DFT results

Al1 N3 Sc2 (Immm), +1% biaxial strain in the (001) plane, other dimensions held
functional: HSE
computed VBM–CBM gap: 1.6 eV

Se3 Sn1 Tl2 (P-1)
functional: HSE
computed VBM–CBM gap: 1.2 eV
experiment: Se3 Sn1 Tl2 (Pnma): band gap = 1.3 eV

lithium metatitanate (Immm)
functional: GGA-PBEsol
computed VBM–CBM gap: 2.1 eV

CuInSe2 (P-4m2), at 0.5 GPa
functional: vdW-DF2
computed VBM–CBM gap: 0.0 eV
experiment: CuInSe2 (chalcopyrite, I-42d) at ambient pressure: band gap = 1.0 eV (298 K)

InAlP2 (P-4m2)
functional: MS2
computed VBM–CBM gap: 1.9 eV
experiment: In0.5Al0.5P (zincblende random alloy, F-43m): smallest direct gap = 2.6 eV (film, low-temperature optical absorption)

zirconium(IV) oxide (P42/nmc)
functional: WC
computed VBM–CBM gap: 4.0 eV
experiment: band gap = 5.8 eV (tetragonal)

TiSiC2 (P3m1)
functional: r²SCAN
computed VBM–CBM gap: 1.0 eV

Cr3 Li1 O8 (Pnnm), +1% uniaxial strain along [001]
functional: r²SCAN
remark: not the ground state
computed VBM–CBM gap: 1.3 eV

N6 Nb3 Ta2 V1 (P3m1), +3% uniaxial strain along [1-100]
functional: GGA-PBEsol
computed VBM–CBM gap: 0.0 eV

ZnGeN2 (P-6m2)
functional: vdW-DF-cx
computed VBM–CBM gap: 0.0 eV
experiment: ZnGeN2 (Pna21): band gap = 3.2 eV

MgTiO3 (C2/m), +2% biaxial strain in the (001) plane
functional: r²SCAN
computed VBM–CBM gap: 3.2 eV
experiment: unstrained MgTiO3 (geikielite, R-3): band gap = 3.7 eV

HgAl2Te4 (I-4)
functional: LDA
computed VBM–CBM gap: 1.2 eV

GaAl2Sb3 (Imm2), +1% uniaxial strain along [010]
functional: HSE06@PBE
computed VBM–CBM gap: 1.2 eV

Ge1 Mo1 Si3 Ti3 (Pm), +1% biaxial strain in the (001) plane
functional: GGA-PBE
computed VBM–CBM gap: 0.0 eV

hafnium(IV) oxide (P42/mnm), on the lattice of TiO2
functional: GW (G₀W₀@LDA)
computed VBM–CBM gap: 6.1 eV
experiment: unstrained HfO2 (phase not stated): band gap = 5.8 eV (approximate)

Pt1 Sn2 (Fm-3m), on the lattice of PtAl2
functional: GGA-PBEsol
computed VBM–CBM gap: 0.0 eV